Simulation summary

Experiment gives VO2 (P42/mnm) a formation enthalpy of -713 kJ/mol, or -2.46 eV/atom (tetragonal). Within LDA, rutile VO<sub>2</sub> in No. 136 is found to have a formation energy of -2.8 eV per atom.
Pt2NiPd2 in Cm was studied in EAM (force field), where its bulk modulus equals 253 GPa.
Within PBE+D3(BJ), a substitutional bromine impurity at the sulfur site in MoSSe in No. 164 (1 out of 8) (remark: doubtful) is found to have a net spin moment of the cell of 0.114 μB and a largest spin moment on one atom of 0.032 μB.
The (11-20) surface of TlSbPBr in No. 160 (6.0 Å slab) was studied in LDA, where its ionization potential equals 5.2 eV.
Within HSE06@PBE, the (11-20) surface of Ca2SbCl in P3m1 (11.4 Å film) is found to have an electron affinity of 2.4 eV.
A substitutional mercury impurity at the aluminum site in B2 AlNi (1 out of 16) was studied in PBE, where its lattice constant a equals 2.912 Å, its mean distance from the doped site to its 8 nearest neighbours equals 2.634 Å and its change in volume per atom equals 1.992 %.
Experimentally, GaSe (P63/mmc) has a smallest direct gap of 1.97 eV (powder, diffuse reflectance). Within SCAN, 2H beta-GaSe is found to have a calculated smallest direct gap of 1.260 eV.
Within PBE, GeSi<sub>4</sub>C in No. 156 (remark: doubtful: it includes the strain energy of another functional's geometry) is found to have a formation energy of 0.3 eV per atom.
The neutral oxygen vacancy (site 6 of 6) in Zn<sub>2</sub>CdMg<sub>3</sub>O<sub>6</sub> in No. 156 (36-atom supercell, elemental reference states) was studied in SevenNet-0 (machine-learned potential), where its formation energy equals 5.0 eV.
Within LDA, a neutral vanadium antisite on the tantalum site (site 1 of 2) in VNbTa<sub>2</sub>N<sub>4</sub> in No. 8 (24-atom supercell) is found to have a density of states within about 0.4 eV of the Fermi level of 0.146 states/eV per atom.
Within HSE06@PBE, the (0 1 0) surface of NbGaO<sub>4</sub> in No. 65 (10.0 Å slab) is found to have an electron affinity of 4.8 eV.
Within PBE, CoNi3Si8 in Pm-3m is found to have a formation energy of -0.4 eV per atom.